Calculated properties

Formula; Space group; Case; Method; Remark; Result; experimental value
B20 CrSi; -; +1% uniaxial deformation along [111]; GGA-PBE; -; density of states within about 0.2 eV of the Fermi level 1.044 states/eV per atom; -
NiNb₂S₅; Cmcm, No. 63; -0.75% (010) biaxial strain; PBE+D3(BJ); -; "lattice constant a 3.326 Å; lattice constant b 11.94 Å; lattice constant c 14.92 Å; density 4.538 g/cm³; mean distance to the nearest neighbour 2.330 Å; shortest distance from Nb to its first shell of neighbours 2.435 Å"; -
Ga₃AlN₄; Cm, No. 8; -; optB88-vdW; -; volume 11.6 Å³/atom; -
Al₄As₃Sb; Cm, No. 8; (010) biaxial strain, ε_∥ = +1%, ε_⊥ = 0; GFN1-xTB (tight binding); -; "energy relative to the unstrained cell 2.217 meV/atom; mean in-plane stress, positive in tension 1.511 GPa"; -
cubic perovskite KZnF3; Pm-3m; -; r²SCAN; without LO-TO splitting; highest zone-center phonon 425 cm-1; highest zone-centre phonon = 440 cm⁻¹ (cubic perovskite, highest of three infrared-active f1u modes, infrared absorption)
CuPbO₂; P4mm, No. 99; at 3 GPa; GGA-PBEsol; -; volume 13.6 Å³/atom; -
BaI₂; Pnma, No. 62; -; GGA-PBEsol; -; "lowest optical phonon at the zone centre (negative if imaginary) 24.79 cm⁻¹; mean electronic relative permittivity 4.616; long-wavelength refractive index (mean over directions) 2.148"; -
WMo₃SSe₇; P3m1, No. 156; -; r²SCAN; -; computed band gap 0.74 eV; -
Ge2N2O; Cmc21; -0.5% uniaxial strain along [001]; r²SCAN; -; "lattice constant a 9.347 Å; lattice constant b 5.784 Å; lattice constant c 5.105 Å; density 4.556 g/cm³; mean distance to the nearest neighbour 1.786 Å; shortest distance from N to its first shell of neighbours 1.821 Å"; Ge2N2O (Cmc21): a = 9.312, b = 5.755, c = 5.105 Å (time-of-flight neutron diffraction, on the paper's own axes)
W₂Mo₂S₅Se₃; -; freestanding sheet, in-plane uniaxial ε = +1.2%, ⊥ shortest lattice translation; Stillinger-Weber (force field); -; "energy relative to the unstrained cell 1.417 meV/atom; uniaxial stress, positive in tension 1.278 N/m"; -
LaSi₆; Cmcm, No. 63; -; r²SCAN+D3(BJ); doubtful: it includes the strain energy of another functional's geometry; formation energy -0.15 eV/atom; -
MgCuPBr; P4/mmm, No. 123; -; PET-OMat-S (machine-learned potential); -; lowest optical phonon at the zone centre (negative if imaginary) 50.80 cm⁻¹; -
K2CdSe2O6; R-3m; -; PW91; -; computed smallest direct gap 4.010 eV; -
SrPbHf₂O₆; Pmm2, No. 25; +3% (001) biaxial strain; GGA-PBE; -; volume 15.0 Å³/atom; -
GeSi₄C₅; P3m1, No. 156; -; PBE+D3; -; hole mass (harmonic mean over directions) 0.574 m_e; -
AlB₃P₄; P4̄3m, No. 215; -; DFT-LDA; -; hole mass (harmonic mean over directions) 0.299 m_e; -
SnSi₇C₈; P3m1, No. 156; -; r²SCAN; without LO-TO splitting; highest zone-center phonon 961 cm-1; -
W₂SeTe₃; P3̄m1, No. 164; P3̄m1 ordered phase, 20% dissimilar pairs; HSEsol; -; computed band gap 0.75 eV; -
InGa₃Sb₄; Pmm2, No. 25; -; PET-OMAD-S (machine-learned potential); -; formation energy -0.10 eV/atom; -
Pb4SSeTe2; R3m; -; GGA-PBEsol; -; computed smallest direct gap 1.202 eV; -
Cs2WCl6; Fm-3m; on the lattice of Rb2WCl6; GGA-PBE; -; bulk modulus 16 GPa; -
SnO; -; freestanding sheet; GGA-PBEsol; without LO-TO splitting; highest zone-center phonon 594 cm-1; -
SiO2; R32; -; PET-OMAD-S (machine-learned potential); without LO-TO splitting; highest zone-center phonon 1124 cm-1; SiO2 (P42/mnm): highest zone-centre phonon = 966.2 cm⁻¹ (Raman)
Li3Cr3SiO8; P2; -; PBE+U; -; volume 9.5 Å³/atom; -
orthorhombic PbCl₂; -; -1.6% uniaxial deformation along [100]; r²SCAN; -; computed smallest direct gap 4.451 eV; PbCl2 (Pnma): band gap = 4.86 eV (probably a direct gap, at an unstated temperature, from optical spectra, on microcrystals embedded in NaCl)
TiPt₃Si₃Ge; Pm, No. 6; -; PET-MAD-S 1.6 (machine-learned potential); -; lowest optical phonon at the zone centre (negative if imaginary) 61.31 cm⁻¹; -
TiO₂; P3₂21, No. 154; -0.8% (0001) biaxial strain; Buckingham (force field); without LO-TO splitting; highest zone-center phonon 927 cm-1; unstrained TiO2 (rutile, P42/mnm): highest zone-centre phonon = 24.78 THz, or 826.6 cm⁻¹ (B2g mode, Raman scattering)
Tl₂InSbS₄; P4̄2m, No. 111; -; PW91; -; hole mass (harmonic mean over directions) 0.651 m_e; -
InGaMgO4; R3m; -; WC; doubtful: it includes the strain energy of another functional's geometry; formation energy -2.09 eV/atom; -
In₂GaAlSb₄; P4̄m2, No. 115; (001) biaxial strain, ε_∥ = +2.4%, ε_⊥ = 0; MACE-MPA-0 (machine-learned potential); -; "energy relative to the unstrained cell 10.99 meV/atom; mean in-plane stress, positive in tension 2.117 GPa"; -
IrPt₃Si₄; Pm, No. 6; -; optB86b-vdW; -; volume 15.0 Å³/atom; -
Zn₃P₂; Pn3̄m, No. 224; at 4 GPa; PW91; -; density of states within about 0.2 eV of the Fermi level 0.117 states/eV per atom; -